Calculated properties

r²SCAN+rVV10 predicts that Ni2Cr2Se5 [I4/mmm] has a formation energy from the elements of -0.4 eV/atom.

r2SCAN gives NaLa2Sb3O11 [Pn-3] an incompressibility of 125 GPa.

r²SCAN+rVV10 gives La2MgS4 [I-42d] a calculated direct gap E_g^dir of 2.45 eV.

r2SCAN gives Ta5Si6 [P4/mbm] a formation energy from the elements of -0.4 eV/atom.

r²SCAN+U gives LuCu7O12 [Im-3] a rigidity modulus of 99 GPa and a modulus of elasticity in tension of 256 GPa.

r²SCAN+DMFT at 600 K with a fixed double counting gives CoNi3 [P6_3/mmc] (double counting: fixed, bands: r2scan, kelvin: 600) a share of the density of states projected onto magnetic ions at the poorer gap edge in dynamical mean-field theory (0 if there is no gap or a wide band sets it) of 0.00 %.

r2SCAN gives AlOsO4 [P21/c] a rigidity modulus of 129 GPa and a modulus of elasticity in tension of 330 GPa.

r2SCAN gives Ba6AuScHf4O18 [Immm] a magnetic moment of 0.0 Bohr magnetons per atom.

r2SCAN predicts that Mn2IrPt [Cmmm] has a formation energy from the elements of -0.6 eV/atom.

r2SCAN gives the (10-11) surface plane of SrIn2Ge6As2 [P-3m1] an E_vac − E_F of 4.5 eV.

r2SCAN predicts that rutile-type silica has a rigidity modulus of 226 GPa and a modulus of elasticity in tension of 546 GPa. Experimentally, SiO2 (P42/mnm) has a shear modulus of 220 GPa (ultrasonic sound velocities) and a Young's modulus of 536.2 GPa (stishovite).

r2SCAN predicts that Cu3Ta7O19 [P6_3/m] has a cell volume per atom of 12 Å3/atom.

r2SCAN predicts that BaMnIn3 [Pm-3m] has a volumetric mass density of 6.27 g/cm3, a decomposition energy (negative if stable) of 132 meV per atom, an E_coh of 2.81 eV/atom and a N(E_F) of 0.11 per eV per atom.

r2SCAN predicts that YFe2Co2Cu [Amm2] has a formation energy from the elements of 0.0 eV/atom.

r2SCAN predicts that GaSi [P-1] has a formation energy from the elements of 0.1 eV/atom.

r2SCAN predicts that HfTi2Cr3Ge3 [Pnma] has a magnetic moment of 0.0 Bohr magnetons per atom.

r²SCAN+U gives AgFe4F14 [Pnnm] a cell volume per atom of 12 Å3/atom.

r²SCAN+rVV10 predicts that RbTlBr4 [I4_1/a] has an incompressibility of 14 GPa.

r2SCAN gives the (221) surface plane of Hf9Zn7 [Pm-3m] a γ_surf of 2.0 J/m².

r2SCAN predicts that U5Co3Ni [P3m1] (remark: the magnetic order is undecided) has a max. atomic moment of 1.02 μ_B, a μ_0M of 0.39 T and a Fermi-level spin polarization magnitude of 33 %.

r²SCAN+rVV10 predicts that Sr4MgAs8O24I2 [P-3] has a cell volume per atom of 14 Å3/atom.

r²SCAN+rVV10 predicts that Rb6NiPd2Cr6Te12 [Fmmm] has a volumetric mass density of 5.13 g/cm3, a decomposition energy (negative if stable) of 77 meV per atom and an E_coh of 3.28 eV/atom.

r²SCAN+U gives BaLaFe3O7 [P2_1] a formation energy from the elements of -2.4 eV/atom.

r2SCAN gives Li11RhGa4 [P-43m] a rigidity modulus of 19.1 GPa and a modulus of elasticity in tension of 48 GPa.

r2SCAN predicts that GaNbWO6 [Cmmm] (no spin) has a cell volume per atom of 11 Å3/atom.

r²SCAN+U+rVV10 predicts that CoInTeO5 [Pc] (remark: the magnetic order is undecided) has a max. atomic moment of 2.57 μ_B, a μ_0M of 0.00 T and an E(lowest non-FM order) − E(FM) of -2 meV per magnetic atom.

r2SCAN predicts that Ru4B [P6_3/mmc] has a formation energy from the elements of 0.1 eV/atom.

the RPA on formation and cohesion (on r²SCAN's orbitals) predicts that chalcopyrite zinc silicon arsenide [I-42d] (remark: from grey As) has a compound formation energy from RPA total energies of -0.27 eV/atom. Measurements on it find a formation enthalpy of -92.9 kJ/mol.

r²SCAN+rVV10 predicts that Ba4CuInBi4 [Pnma] has a formation energy from the elements of -0.9 eV/atom.

r²SCAN+rVV10 gives Ag3Sn5Bi2 [P-3m1] a cell volume per atom of 30 Å3/atom.

r2SCAN predicts that the (103) surface plane of Mo3Mn [P4/mmm] has an E_vac − E_F of 4.3 eV.

r2SCAN predicts that zircon-type ZrSiO4 has a rigidity modulus of 106 GPa and a modulus of elasticity in tension of 276 GPa. In experiments on it, the shear modulus is 109 GPa (zircon, single crystal, 298 K, isotropic average, nonmetamict) and the Young's modulus is 206 GPa (zircon).